Calculated properties

Task: estimate the r2SCAN, for the best-conducting or the mean polarisation result for AlHf₇N₈ (space group No. 156).
Answer: energy of the lowest plasmon for the best-conducting or the mean polarisation 3.29 eV

Task: estimate the r²SCAN result for Al₂SiO₅ (space group No. 141).
Answer: magnetic moment 0.00 μB/atom

Q: What does r²SCAN give for LiSrAlSb₂ (space group No. 10)?
A: The bulk modulus is 40 GPa.

Task: estimate the r²SCAN result for TiV₁₀RuSi₄ (space group No. 121).
Answer: formation energy -0.55 eV/atom

Experiment gives LaFeO3 (Pnma) a volume of 12.11 Å³/atom (diffraction).
Task: estimate the r2SCAN+U result for orthorhombic lanthanum orthoferrite.
Answer: volume 12.2 Å³/atom

Q: What does r²SCAN give for Pb₆SiO₈ (space group No. 186)?
A: The formation energy is -1.61 eV/atom.

Task: estimate the r2SCAN, with independent particles result for ordered Hf₀.₂₅Ti₀.₇₅P (space group No. 156).
Answer: film's extinction coefficient k at 365 nm 2.29 and film's refractive index n at 365 nm 2.78

Task: estimate the r²SCAN result for Ti₂Fe₃Co₃ (space group No. 187).
Answer: density 7.44 g/cm³, energy above competing phases 252 meV/atom, cohesive energy 4.71 eV/atom and states at Fermi level 0.82 per eV per atom

In the lab, CsH (Fm-3m) shows a volume of 32.40 Å³/atom (diffraction).
Task: estimate the r²SCAN result for CsCl-type cesium hydride (space group No. 221).
Answer: volume 27.7 Å³/atom

Task: estimate the HSE result for NaPtAlO4 (space group Imma).
Answer: calculated least direct gap 3.69 eV

Q: What does the Bethe-Salpeter equation (on r2SCAN's bands) give for K3NaMo2O8 (space group P-3m1) (gap: G0W0)?
A: The binding energy of the lowest singlet exciton by the Bethe-Salpeter equation is 3.014 eV, the height of the first bright exciton above the lowest singlet is 315 meV, the separation of the lowest singlet from the first that isn't dark is 315 meV, the total oscillator strength of the first bright exciton is 0.32 per nm³, the best-polarised oscillator strength of the first bright exciton is 0.5 per nm³ and the height of the lowest singlet exciton above the lowest triplet is 437.3 meV.

Task: estimate the an independent-particle absorption spectrum (r2SCAN+rVV10, shifted to HSE06's gap) result for titanium(IV) pyrophosphate (TiP₂O₇) (space group No. 7) (gap: HSE06, wavelength: 589, thickness: 500).
Answer: calculated height of the onset of absorption above the band gap 0.20 eV, refractive index at 589 nm 1.71 and birefringence at 589 nm 0.166

Q: What does DD-r2SCANH give for magnesium cyanamide (MgCN₂) (space group No. 166)?
A: The calculated band gap is 6.59 eV.

Q: What does r2SCAN+DMFT at 600 K with no U on the anions, paramagnetic, at long wavelengths give for Nb₆V₃O₁₁ (space group No. 5)?
A: The long-wave refractive index by DMFT is 3.32.

Task: estimate the Boltzmann equation in r2SCAN result for calcite-type aluminum orthoborate (space group No. 167) (temperature: 300).
Answer: mean lattice thermal conductivity in r2SCAN at 300 K 44.3 W/(m K), lattice thermal conductivity in its worst direction at 300 K by the Boltzmann equation in r2SCAN 42.55 W/(m K), ratio of the best direction's lattice thermal conductivity to the worst's at 300 K by the Boltzmann equation in r2SCAN 1.06, mean width of the phonons, as a share of their frequency, at 300 K by the Boltzmann equation in r2SCAN 0.55 % and share of the lattice thermal conductivity that is tunnelling between modes at 300 K by the Boltzmann equation in r2SCAN 1.04 %

Q: What does TASK give for InGeS (space group No. 166)?
A: The calculated band gap is 1.46 eV.

Q: What does r²SCAN give for Ba₇PbBe₄Ti₇O₂₆ (space group No. 8)?
A: The magnetic moment is 0.00 μB/atom.

Experiment gives NO2F (solid) a density of 1.92 g/cm³.
Q: What does r2SCAN+rVV10 give for NO2F (space group Cmcm)?
A: The density is 2.08 g/cm³, the energy above competing phases is -138 meV/atom and the cohesive energy is 3.35 eV/atom.

Q: What does r²SCAN give for the (130) surface of Hf2ZrN4 (space group Cmcm)?
A: The surface energy is 1.76 J/m2.

Task: estimate the Boltzmann equation in r2SCAN result for Ca₃As₂O₆ (space group No. 14) (temperature: 300).
Answer: mean lattice thermal conductivity at 300 K by the Boltzmann equation in r2SCAN 1.28 W/(m K), lattice thermal conductivity in its worst direction at 300 K by the Boltzmann equation in r2SCAN 1.16 W/(m K), ratio of the best direction's lattice thermal conductivity to the worst's at 300 K by the Boltzmann equation in r2SCAN 1.28, mean width of the phonons, as a share of their frequency, in r2SCAN at 300 K 4.0 % and share of the lattice thermal conductivity that is tunnelling between modes at 300 K by the Boltzmann equation in r2SCAN 39.05 %

Q: What does AMSET without the carriers' screening of phonons (r2SCAN's bands fitted to HSE06's, with spin-orbit coupling) give for CdAs2 (space group Aea2) (temperature: 300, bands: hse06, carriers: holes, doping: 19)?
A: The Seebeck coefficient with 10¹⁹ holes per cm³ at 300 K by AMSET is 343 μV/K, the peak power factor with holes at 300 K by AMSET is 12.7 μW/(cm K²), the peak power factor with holes at 300 K by AMSET along the best axis is 16.2 μW/(cm K²), the ratio of the best axis's peak power factor with holes at 300 K by AMSET to the worst axis's at that doping is 1.5 and the peak figure of merit with holes at 300 K for an assumed lattice is 0.31.

Task: estimate the derived from HSE06 and from r2SCAN's bands fitted to HSE06's (with spin-orbit coupling) result for PbS₅ (space group No. 11) (temperature: 300, bands: hse06, carriers: holes, doping: 19).
Answer: calculated band gap with spin-orbit coupling 0.67 eV

Task: estimate the r²SCAN result for Li₂ThWN₄ (space group No. 7).
Answer: largest coupling of a longitudinal thickness vibration 33.8 %, largest longitudinal piezoelectric strain coefficient 76.5 pC/N, largest longitudinal piezoelectric stress coefficient 2.21 C/m², largest transverse coefficient e31,f of a clamped film 2.12 C/m², largest harvesting figure e31,f²/ε 23.1 GPa and hydrostatic piezoelectric coefficient 25.0 pC/N

Q: What does r²SCAN give for pyrochlore tungstic oxide?
A: The shear modulus is 111 GPa and the Young's modulus is 262 GPa.